DFT results

- hexagonal potassium barium antimonide KBaSb (space group No. 189): HSE calculated smallest direct gap 1.222 eV, hole mass (harmonic mean over directions) 0.319 m_e
- monoclinic Al2B4SbAs5 (space group No. 8): GGA-PBEsol density of states within about 0.4 eV of the Fermi level 0.157 states/eV per atom
- triclinic ICl3 (space group No. 2): HSE06+D3 lattice constant a 5.609 Å, lattice constant b 5.989 Å, lattice constant c 8.545 Å, density 2.891 g/cm³, mean distance to the nearest neighbour 2.436 Å [lab value: a = 5.48 Å (X-ray diffraction, on the paper's own axes), density = 3.11 g/cm³ (298 K)]
- tetragonal InGa2BN4 (space group No. 115): MACE-MPA-0 (machine-learned potential) formation energy -0.27 eV/atom
- monoclinic LaYFe2CSi2 (space group No. 8), +2.4% uniaxial strain along [010]: HSE density of states within about 0.2 eV of the Fermi level 0.288 states/eV per atom, energy relative to the unstrained cell 6.461 meV/atom, uniaxial stress, positive in tension 5.294 GPa
- rhombohedral magnesium zinc selenide Mg4ZnSe5 (space group No. 160): GGA-PBEsol (remark: without LO-TO splitting) highest zone-center phonon 329 cm-1
- triclinic C18H10F3NO6S4 (space group No. 2), at 3 GPa: M06-HF calculated smallest direct gap 6.654 eV
- tetragonal Mg2Ge5ZnO8 (space group No. 99): DFT-LDA volume 13.1 Å³/atom
- monoclinic niobium vanadium selenide NbVSe4 (space group No. 6), on the lattice of NbMoSe4: r2SCAN+D3(BJ) mean distance to the nearest neighbour 2.528 Å, mean distance from the V site to its 6 nearest neighbours 2.520 Å
- rhombohedral Ga2Al2B3As7 (space group No. 160), +3% biaxial strain in the (0001) plane: HSE strain normal to the (0001) plane -1.096 %
- tetragonal ZnGeTe2 (space group No. 123): PET-OMAD-S (machine-learned potential) formation energy -0.14 eV/atom
- MoCo4Al5 (space group P4/mmm), +2.4% biaxial strain in the (001) plane: WC density of states within about 0.2 eV of the Fermi level 0.714 states/eV per atom
- AgAu4PdSn2 (space group Pm), Pm order with 67% unlike pairs: OFR2 (remark: doubtful: it includes the strain energy of another functional's geometry) energy relative to the Pmm2 order -0.524 meV/atom
- Cs2KHfOF5 (space group I4mm): DFT-LDA (remark: doubtful: it includes the strain energy of another functional's geometry) formation energy -3.34 eV/atom
- cubic zinc titanium fluoride ZnTiF6 (space group No. 225): vdW-DF2 Poisson's ratio (Hill average) 0.333, longitudinal speed of sound in a polycrystal 6.378 km/s, transverse speed of sound in a polycrystal 3.193 km/s, elastic Debye temperature 426.5 K
- Hg3BiI3 (space group Pm), -4.5% uniaxial strain along [010], other dimensions held: GGA-PBEsol energy relative to the unstrained cell 7.941 meV/atom, uniaxial stress, positive in tension -1.448 GPa